First-principles data

TiCo₂CuAlGa (Pmc2₁), 2/2 SL / PET-OMat-S (machine-learned potential) / average volume per atom: 13 Å³/atom
TaNbCo (P4/nbm), 2/2 SL / GGA-PBEsol / average volume per atom: 15 Å³/atom
LaCePt₈ (P4/mmm), 1/1 SL / HSE / average volume per atom: 19 Å³/atom
rutile RuO₂ / WC / average volume per atom: 10 Å³/atom; vs experimental value: volume 10.45 Å³/atom (diffraction)
Ti3Sn (Pm-3m) / GGA-PBEsol / average volume per atom: 17 Å³/atom
WMoP₂Br₂ (P3m1) / SevenNet-0+D3(BJ) (machine-learned potential) (remark: doubtful: it relaxed to a cell whose proportions differ from the given one's by over 8%) / average volume per atom: 20 Å³/atom
Ti₄Ir (I4/m) / GGA-PBEsol / average volume per atom: 15 Å³/atom
Zr₂CoNiGe₂ (Pmc2₁), 1/1 SL / r²SCAN / average volume per atom: 15 Å³/atom
K₂TaNbO₆ (R3m), 1/1 SL / r²SCAN / average volume per atom: 13 Å³/atom
HfTiO (P2/c), 2/2 SL / GGA-PBEsol / average volume per atom: 14 Å³/atom
CaPbCu₄O₆ (P2₁/m), 2/2 SL / GGA-PBEsol / average volume per atom: 13 Å³/atom
Ta₃FeNi (Cmme), 2/2 SL / PET-OMat-S (machine-learned potential) / average volume per atom: 15 Å³/atom
Pt₂TeSeS₂ (P3m1), 2/2 SL / r2SCAN+D3(BJ) / average volume per atom: 20 Å³/atom
Cr₆SnGe (P-6m2), 1/1 SL / optB86b-vdW / average volume per atom: 13 Å³/atom
Ca2VO3 (P-3m1) / GGA-PBEsol (remark: not the ground state) / average volume per atom: 12 Å³/atom
Sr₂AlInBi₄ (Pmma), 2/2 SL / PET-MAD-S 1.6 (machine-learned potential) / average volume per atom: 31 Å³/atom
ZrTa2NiSi4 (Pm) / GGA-PBEsol / average volume per atom: 15 Å³/atom
Ba₂ZrTiO₆ (Cmcm), 2/2 SL / GGA-PBEsol / average volume per atom: 14 Å³/atom
NbMoSe₄ (R3m), 2/2 SL / r2SCAN+D3(BJ) / average volume per atom: 21 Å³/atom
Si2SnGe (P-4m2), 1 + 1 superlattice / WC / average volume per atom: 24 Å³/atom
A15 V₃Pd / GAM / average volume per atom: 14 Å³/atom; vs experimental value: volume 13.96 Å³/atom (diffraction)
RbKCu₂C₄ (P-4m2), 1/1 SL / GGA-PBEsol / average volume per atom: 23 Å³/atom
Ba₂Zn₄Si₃Ge (Amm2) / GGA-PBEsol / average volume per atom: 20 Å³/atom
LaAgO₃ (Ama2) / MACE-MPA-0 (machine-learned potential) / average volume per atom: 15 Å³/atom
PdPbSe (Pca21) / r²SCAN / average volume per atom: 22 Å³/atom
LiCo₂Si (Fm-3m) / SevenNet-0 (machine-learned potential) / average volume per atom: 10 Å³/atom
La₂CoNi (P-6m2), 2/2 SL / MACE-MPA-0 (machine-learned potential) / average volume per atom: 23 Å³/atom
Nb₆GeSb (P-4m2), 2/2 SL / PET-OMat-S (machine-learned potential) / average volume per atom: 18 Å³/atom
PdAu₄ (Immm) / r²SCAN / average volume per atom: 17 Å³/atom
TaNbPd₆ (Pmm2), 1/1 SL / GGA-PBEsol / average volume per atom: 15 Å³/atom
Ba3PtPd4Au4 (P2), 2 + 2 superlattice / PET-OMat-S (machine-learned potential) / average volume per atom: 22 Å³/atom
Co2V2Se3S3 (Pm), 1 + 1 superlattice / r²SCAN / average volume per atom: 16 Å³/atom